Simulation summary

Crystal & Space group & experiment & Theory & Cell volume per atom [Å³/atom] \\
\hline
tetragonal AlGaSb$_{2}$ & P$\bar{4}$m2 & - & r²SCAN+rVV10 & 28.8 \\
orthorhombic RhHf$_{3}$B$_{5}$ & Cmcm & - & r2SCAN & 11.0 \\
cubic Sn$_{4}$LiSe$_{8}$ & F$\bar{4}$3m & - & r2SCAN & 26.2 \\
trigonal AgTi & P$\bar{3}$m1 & AgTi (P4/mmm): volume 17.17 Å³/atom (diffraction) & r2SCAN & 17.4 \\
WC-type CrC & P-6m2 & - & r2SCAN & 8.2 \\
α-AlLiO$_{2}$ & - & AlLiO2 (P41212): volume 10.43 Å³/atom (345 K, diffraction) & PBEsol & 8.0 \\
monoclinic V$_{7}$GaAg$_{7}$GdF$_{48}$ & Cm & - & r2SCAN & 14.8 \\
monoclinic GaZnNi$_{20}$V$_{6}$ & P2$_{1}$/m & - & r2SCAN & 11.0 \\
PbSn9O20 & P2/m & - & r²SCAN+rVV10 & 12.2 \\
tetragonal Ga$_{7}$InMg$_{4}$Te$_{16}$ & P$\bar{4}$ & - & r2SCAN & 33.1 \\
Pd3As & Pnma & - & HSE06 & 15.6 \\
trigonal Sc$_{2}$Si$_{9}$C$_{9}$O$_{4}$ & P3m1 & - & r²SCAN+rVV10 & 10.5 \\